Calculated properties

Pd2NaH in Fd-3m, cubic
functional: MACE-MPA-0 (machine-learned potential)
frequency of the lowest Γ-point optical mode (negative values denote imaginary frequencies): 34.38 cm⁻¹

rock-salt YN in Fm-3m, -3% uniaxial strain along [001]
functional: QSGW
computed Eg (direct): 1.692 eV
expt.: unstrained YN (Fm-3m): smallest direct gap 1.45 eV (powder, optical absorption edge)